Simulation summary

GFN1-xTB (tight binding) predicts that WMoS4 [Pmma, No. 51] (at p = 1 GPa) has a harmonic mean of the directional hole effective masses of 0.780 m_0.
revPBE+D3(BJ) gives Al3P2As [P3m1, No. 156] a harmonic mean of the directional hole effective masses of 0.327 m_0.
r²SCAN+D4 predicts that wurtzite magnesium monoxide (sheared by +3.6% between the [1-100] and [0001] axes) has a harmonic mean of the directional hole effective masses of 1.093 m_0, a total energy per atom referenced to zero strain of 3.115 meV/atom and a stress in shear of 2.373 GPa.
PBE+D3(BJ) gives Al4TeSeS2 [P3m1, No. 156] a harmonic mean of the directional hole effective masses of 0.302 m_0, a G_Hill of 19.30 GPa, a VRH-averaged elastic modulus E of 47.92 GPa, an elastic constant C11 of 95.59 GPa and an elastic constant C12 of 25.41 GPa.
rSCAN predicts that Hf3Ti2O10 [I4/mmm, No. 139] (fixed Hf3Zr2O10 cell) (remark: doubtful) has a harmonic mean of the directional hole effective masses of 0.661 m_0.
r²SCAN+D3(BJ) gives InAl3P2Sb2 [Pm] a harmonic mean of the directional hole effective masses of 0.214 m_0.
LDA predicts that CdZnSSe [P3m1, No. 156] (fixed HgZnSSe cell) has a harmonic mean of the directional hole effective masses of 0.252 m_0.
GGA-PBEsol gives paraelectric lithium metaniobate [R-3c, No. 167] (at p = 4 GPa) (remark: doubtful) a harmonic mean of the directional hole effective masses of 1.706 m_0.
optB86b-vdW predicts that LaYAl2O6 [I-42m, No. 121] (-3% isotropic strain within the (001) plane) (remark: doubtful) has a harmonic mean of the directional hole effective masses of 0.969 m_0.
rev-vdW-DF2 gives W4S7Se [P3m1] (-3% uniaxial strain along [11-20], other dimensions held) a harmonic mean of the directional hole effective masses of 1.003 m_0, a total energy per atom referenced to zero strain of 13.43 meV/atom and a uniaxial normal stress (compression negative) of -8.007 GPa.
r²SCAN+rVV10 predicts that GaAlSb2 [Cm, No. 8] (uniaxial strain ∥ [001]: +1.6%, transverse dimensions constant) has a harmonic mean of the directional hole effective masses of 0.163 m_0.
LDA predicts that Al3As2Sb [P3m1, No. 156] has a harmonic mean of the directional hole effective masses of 0.235 m_0, a G_Hill of 38.39 GPa, a VRH-averaged elastic modulus E of 96.62 GPa, an elastic constant C11 of 124.1 GPa and an elastic constant C12 of 40.48 GPa.
In the lab, WSe2 (1H monolayer, P63/mmc) shows a hole mass of 0.42 m_e (monolayer, doped, scanning SET compressibility). GFN1-xTB (tight binding) gives 2H-WSe2 [P63/mmc] a harmonic mean of the directional hole effective masses of 0.770 m_0.
LDA predicts that Pb3ZnS2Se2 [I4/mmm, No. 139] (remark: doubtful: the gap is so narrow that the bands may be inverted) has a harmonic mean of the directional hole effective masses of 0.152 m_0.
GGA-PBEsol predicts that MgSiP2 [Pna21] has a harmonic mean of the directional hole effective masses of 0.441 m_0.
GGA-PBE gives GeSiS4 [I-4, No. 82] (uniaxially strained by +1.2% along [110]) (remark: doubtful) a harmonic mean of the directional hole effective masses of 1.333 m_0.